Task: estimate the GW (G₀W₀@PBE) result for BGaPSb (#156) (biaxial ε∥ = +1.6%, (10-10) plane).
Answer: computed direct band gap 1.453 eV

Q: What does PBEsol give for the Au-Cu-Al compound AuCuAl4 (#66) (-2.4% [100] uniaxial strain)?
A: The largest Cu–ligand distance in the first coordination shell is 2.654 angstrom and the average transverse strain is 0.579 %.

Task: estimate the RPBE result for ordered Ga0.75Al0.25Sb (#160) (+1% [0001] uniaxial strain).
Answer: V/N 31.6 Å³/atom

Task: estimate the HSE06 result for ordered Zn1.5Mg1.5N2 (#10).
Answer: computed direct band gap 1.832 eV

Q: What does PBEsol give for ordered Na0.5Li0.5AsSe2 (#8) (-2% [010] uniaxial strain)?
A: The energy difference ΔE with respect to the unstrained lattice is 3.018 meV/atom and the uniaxial stress (tension positive) is -2.127 GPa.

Q: What does PBE give for the Li-Ti-Ta compound Li2TiTa (#25)?
A: The V/N is 17.3 Å³/atom.

Q: What does GLLB-SC give for antifluorite Li2O (at a pressure of 3 GPa)?
A: The effective mass of electrons is 0.58 m₀.

Task: estimate the SevenNet-0+D3(BJ) (machine-learned potential) result for the tantalum oxide Ta2O5 (#59) (biaxial ε∥ = -0.75%, (100) plane) (remark: doubtful).
Answer: energy difference ΔE with respect to the unstrained lattice 2.434 meV/atom and mean in-plane stress σ∥ (positive = tensile) -3.769 GPa

Q: What does r2SCAN+D3(BJ)-ATM+SOC give for S5SeTi3 (#156) (remark: doubtful: it includes the strain energy of another functional's geometry)?
A: The ΔEf is -1.53 eV/atom.

Q: What does PBEsol give for ordered Cd0.5Zn0.5 (#187)?
A: The electronic DOS in a window of about ±0.2 eV centered on the Fermi energy is 0.271 states/eV per atom and the average vF is 12.70 10⁵ m/s.

Q: What does revPBE give for B2 AuCd (#221) (biaxial ε∥ = +0.5%, (110) plane)?
A: The electronic DOS in a window of about ±0.2 eV centered on the Fermi energy is 0.248 states/eV per atom and the average vF is 15.14 10⁵ m/s.

Task: estimate the PBEsol result for O8Si3Ti (#115) (+2% [001] uniaxial strain).
Answer: computed bandgap 4.14 eV

Q: What does PBE give for the Pt-Cu compound Pt3Cu (#47) (at a pressure of 10 GPa)?
A: The lattice parameter a is 2.732 angstrom, the cell parameter along the b axis is 3.846 angstrom, the lattice parameter c is 5.425 angstrom, the density is 18.90 g/cm³, the average distance from each atom to its closest neighbor is 2.673 angstrom and the minimum first-shell distance around Cu is 2.703 angstrom.

Q: What does PET-OMat-S (machine-learned potential) give for the nickel zinc silicide Ni5Zn4Si (#123)?
A: The compression modulus is 149 GPa.

When unstrained Mn3PtN (Pm-3m) is measured, the volume is 12.53 Å³/atom (diffraction).
Q: What does PET-OMat-S (machine-learned potential) give for Mn3PtN (R-3m) (+3% biaxial strain in the (10-10) plane)?
A: The V/N is 13.0 Å³/atom.

Task: estimate the r2SCAN result for the strontium lead titanium oxide SrPbTi2O6 (#25) (under +3% shear between [001] and [100]) (remark: doubtful: two programs disagree under PBEsol).
Answer: harmonic average of the effective mass of holes over crystal directions 1.050 m₀

Experimentally, Si (Fd-3m) has a volume of 20.02 Å³/atom (diffraction).
Q: What does LDA give for beta-tin Si?
A: The V/N is 14.9 Å³/atom.

Task: estimate the PBE+U result for FeGe2Na2O6 (#43).
Answer: V/N 14.7 Å³/atom

Task: estimate the WC result for the indium sulfide In2S (#224).
Answer: V/N 43.3 Å³/atom

Task: estimate the PBE result for CCrN2Ti2 (#156).
Answer: density 5.489 g/cm³, average distance from each atom to its closest neighbor 2.076 angstrom, lattice parameter a 3.015 angstrom, lattice parameter c 7.214 angstrom and mean Cr-site bond distance (CN = 6) 2.101 angstrom

Q: What does PBEsol+D3(BJ) give for Al3As2Sb (#8)?
A: The effective mass of electrons is 0.09 m₀.

Q: What does r2SCAN give for the scandium indium nitride Sc5InN6 (#10)?
A: The effective mass of electrons is 0.32 m₀.

Q: What does rigid-ion Morse (force field) give for ordered Zr0.5Ti0.5O2 (#119) (biaxial ε∥ = -3%, (001) plane)?
A: The V/N is 12.6 Å³/atom.

Task: estimate the rev-vdW-DF2 result for a two-dimensional crystal of GeSc2Te4 (both in-plane lattice constants changed by +1.2%).
Answer: energy difference ΔE with respect to the unstrained lattice 1.585 meV/atom and mean in-plane 2D stress (positive = tensile) 1.323 N/m

Q: What does PBEsol give for the sodium lanthanum zirconium oxide NaLaZr2O6 (#38)?
A: The density is 5.264 g/cm³, the average distance from each atom to its closest neighbor is 2.127 angstrom, the lattice parameter a is 8.284 angstrom, the cell parameter along the b axis is 5.752 angstrom, the lattice parameter c is 5.831 angstrom and the mean Zr-site bond distance (CN = 6) is 2.074 angstrom.

Q: What does PBE+D3(BJ) give for ordered MoS0.75Se1.25 (#156) (biaxial ε∥ = +0.8%, (0001) plane)?
A: The V/N is 19.0 Å³/atom.

Experiment gives unstrained HfO2 (phase not stated) an electronic permittivity of 4 (refractive index squared) and a refractive index of 1.95 (infrared).
Q: What does PBEsol give for the hafnium oxide HfO2 (#29) (+1% [100] uniaxial strain)?
A: The lowest optical phonon frequency at Γ (imaginary shown as negative) is 123.2 cm-1, the orientationally averaged electronic relative permittivity εr,∞ is 5.073 and the directionally averaged long-wavelength refractive index is 2.252.

Task: estimate the r2SCAN result for Ir3Co7 (P3m1) (at 5 GPa).
Answer: lattice parameter a 2.608 angstrom, lattice parameter c 20.23 angstrom, density 13.78 g/cm³, average distance from each atom to its closest neighbor 2.475 angstrom, minimum first-shell distance around Co 2.405 angstrom and largest Co–ligand distance in the first coordination shell 2.608 angstrom

Q: What does MACE-MPA-0 (machine-learned potential) give for the nickel palladium silicide NiPdSi2 (#31)?
A: The compression modulus is 159 GPa.

In experiments on unstrained Nb2O5 (orthorhombic T-phase, Pbam), the band gap is 3.42 eV (powder, UV-vis spectroscopy).
Task: estimate the GW (G₀W₀@PBE) result for R-Nb2O5 (+2% [100] uniaxial strain).
Answer: computed direct band gap 4.167 eV

Q: What does MACE-MPA-0 (machine-learned potential) give for the tantalum niobium nitride Ta5NbN6 (#146) (remark: doubtful: it relaxed to a cell whose proportions differ from the given one's by over 8%)?
A: The lowest optical phonon frequency at Γ (imaginary shown as negative) is -72.56 cm-1.

Task: estimate the PBE result for the niobium tungsten molybdenum sulfide NbW2MoS8 (#44) (remark: doubtful: it includes the strain energy of another functional's geometry).
Answer: ΔEf -0.95 eV/atom